Computed values

formula; symmetry; theory; volume [Å³/atom]; measured
monoclinic HfGeAs2Te6; Cm, no. 8; r2SCAN+rVV10; 30.1; -
LiCaPdH3; P63/mmc; r²SCAN; 11.8; -
triclinic RbHTeO3; P1, no. 1; PBEsol; 18.4; -
tetragonal Y2AsTe3; P-4m2, no. 115; r2SCAN+rVV10; 26.7; -
tetragonal BeZn3Te4; I-42m, no. 121; HSE06; 27.2; -
KI4; P4/mcc; PBE; 47.8; -
SmPdSn; Pnma; r²SCAN; 22.9; volume = 22.48 Å³/atom (diffraction)
trigonal Be4Li; P-3m1, no. 164; PBEsol; 8.8; -
cubic Ag2YLa; Fm-3m, no. 225; r²SCAN; 25.9; -
tetragonal AlTcSi; P4/nmm, no. 129; r2SCAN+rVV10; 13.3; -
orthorhombic CuAsTe; Pnma, no. 62; r2SCAN+rVV10; 24.3; -
hexagonal ZnRbP; P6_3/mmc, no. 194; r2SCAN+rVV10; 25.6; -